- Ge<sub>2</sub>BiAsTe<sub>5</sub> (P3m1, trigonal), Br incorporated on the Te sublattice (next to 3 Bi), doped with 20% bromine: rev-vdW-DF2 a-axis lattice constant 4.290 angstrom, unit-cell edge length c 16.98 angstrom, doped-site bond distance d<sub>avg</sub>, averaged over the 3 nearest neighbours 3.107 angstrom, relative variation of the volume per atom 2.484 %
- 2H-TaS2 (P63/mmc), sheet, 1 layer: rev-vdW-DF2 energy of cleavage 0.43 J/m2
- Sb<sub>2</sub>SeTe<sub>2</sub>, neutral Sb vacancy (next to 6 Te) in a sheet, 35-atom supercell: r2SCAN largest atomic spin magnetic moment 0.068 μB
- PbGe (F-43m), neutral Pb-on-Ge antisite, 32-atom cell: vdW-DF-C09 density of states N(E) averaged over approximately E<sub>F</sub> ± 0.4 eV 0.183 states/eV per atom
- Ge<sub>2</sub>SSe (P2<sub>1</sub>/m, monoclinic): LDA V/N 20.1 Å³/atom
- AlB<sub>2</sub>N<sub>2</sub>P (Imm2, orthorhombic), (1 0 0)-oriented surface, slab thickness = 7.7 Å: PET-MAD-S 1.6 (machine-learned potential) specific surface energy 1.67 J/m2
- Al<sub>2</sub>InB<sub>3</sub>Sb<sub>3</sub>As<sub>3</sub> (Cm, monoclinic): r2SCAN V/N 21.7 Å³/atom
- willemite-II Si<sub>3</sub>N<sub>4</sub>: HSE06@PBE theoretical band-gap energy 5.49 eV [measured: Si3N4 (amorphous): band gap = 5.0 eV (approximate value)]
- zincblende ZnTe: HSE06@PBE theoretical band-gap energy 1.90 eV [measured: band gap = 2.25 eV (cubic, 300 K)]
- HfSiO4 (F-43m), Ge substituting for Si, 1 in 4: PBE (remark: doubtful) doped-site bond distance d<sub>avg</sub>, averaged over the 4 nearest neighbours 1.758 angstrom
- Sn, (111) film, about 8 Å thick, with Sb for the outermost Sn: PBEsol density of states N(E) averaged over approximately E<sub>F</sub> ± 0.2 eV 0.647 states/eV per atom
- Pb2CdHg3Se2Te4 (Cm): r2SCAN crystal density 7.347 g/cm^3, mean nearest-neighbour (NN) spacing 2.779 angstrom, a-axis lattice constant 16.90 angstrom, b-axis length 4.530 angstrom, unit-cell edge length c 11.05 angstrom, β (conventional cell) 106.1 degrees
- Si<sub>6</sub>GeC<sub>2</sub>Sn<sub>3</sub> (Cm, monoclinic): r2SCAN enthalpy of formation 0.39 eV per atom
- YPb2VO6 (Amm2), (010) surface, 6.2 Å film: PET-OMat-S (machine-learned potential) specific surface energy 0.48 J/m2
- NaBiS2 (R-3m), (11-20) surface, 4.0 Å film: HSE06 theoretical minimum direct band gap 3.366 eV [measured: NaBiS2 (alloy, Fm-3m): band gap = 1.4 eV (nanostructure, optical absorption)]
- In4SbAs3 (Cm): r2SCAN V/N 30.1 Å³/atom
- KTiSe2 (R3m), (11-20) surface, 5.6 Å film: MACE-MPA-0 (machine-learned potential) specific surface energy 0.25 J/m2
- In<sub>3</sub>P<sub>2</sub>As (Imm2, orthorhombic), (0 1 0)-oriented surface, slab thickness = 6.3 Å: r2SCAN specific surface energy 0.75 J/m2
- ordered Ba0.5Sr0.5HfO3 (P4/mmm): optB88-vdW V/N 14.4 Å³/atom
- L21 Co<sub>2</sub>FeAl, neutral Co antisite on the Al site, 32-atom supercell: PBEsol (remark: doubtful: the average over energy may be far from the value at the Fermi level itself, and can even change the other way) spin polarization P close to the Fermi level -22.86 %
- In<sub>2</sub>PAs, (11-20) slab, thickness ≈ 10 Å, indexed as {110} in the underlying cubic cell: PBEsol density of states N(E) averaged over approximately E<sub>F</sub> ± 0.2 eV 0.551 states/eV per atom
- BiSbSe<sub>3</sub> (R3m, rhombohedral), 2D sheet, 1-layer: HSE06 (remark: doubtful) EA 4.77 eV
- C16 Zr<sub>2</sub>Fe, Al incorporated on the Fe sublattice, sublattice concentration 1/8: PBEsol density of states N(E) averaged over approximately E<sub>F</sub> ± 0.4 eV 1.122 states/eV per atom
- NbTi<sub>3</sub>O<sub>8</sub> (Pmm2, orthorhombic): PBE a-axis lattice constant 3.882 angstrom, b-axis length 6.099 angstrom, unit-cell edge length c 9.006 angstrom
- SrSi (Cmcm, orthorhombic), (1 0 0)-oriented surface, slab thickness = 4.7 Å: PBE+D4 electron work function 2.73 eV
- C1b MnPtSb, neutral Pt vacancy, 24-atom simulation cell, with respect to the elemental phases: r2SCAN E<sub>f</sub> 2.07 eV
- GeSiO<sub>4</sub> (C2/m, monoclinic), (1 0 0)-oriented surface, slab thickness = 13.1 Å: PBE+D3 ionization energy 6.34 eV
- clinosafflorite (CoAs<sub>2</sub>): PBEsol a-axis lattice constant 5.859 angstrom, b-axis length 5.815 angstrom, unit-cell edge length c 5.918 angstrom, crystal density 7.658 g/cm^3, mean nearest-neighbour (NN) spacing 2.314 angstrom, β (conventional cell) 116.1 degrees [measured: a = 5.911, b = 5.868, c = 5.959 Å (powder, on the paper's own axes), density = 7.2 g/cm³]
- Cd<sub>3</sub>HgCl<sub>5</sub>Br<sub>3</sub> (Cm, monoclinic): PBE+D3(BJ) a-axis lattice constant 16.48 angstrom, b-axis length 3.936 angstrom, unit-cell edge length c 12.26 angstrom, crystal density 4.923 g/cm^3, mean nearest-neighbour (NN) spacing 2.697 angstrom, β (conventional cell) 125.9 degrees
- AgCu5Sn2 (Pmm2), neutral Sn vacancy (site 1 of 2), 32-atom cell, from the pure elements: PET-OMat-S (machine-learned potential) E<sub>f</sub> 1.44 eV
- Cs2O, (11-20) film, about 8 Å thick, with Rb for the outermost Cs: PBE EA 1.45 eV
- skippenite (Bi<sub>2</sub>Se<sub>2</sub>Te) (R-3m, rhombohedral), 2D sheet, 1-layer: PBE0@PBE ionization energy 6.57 eV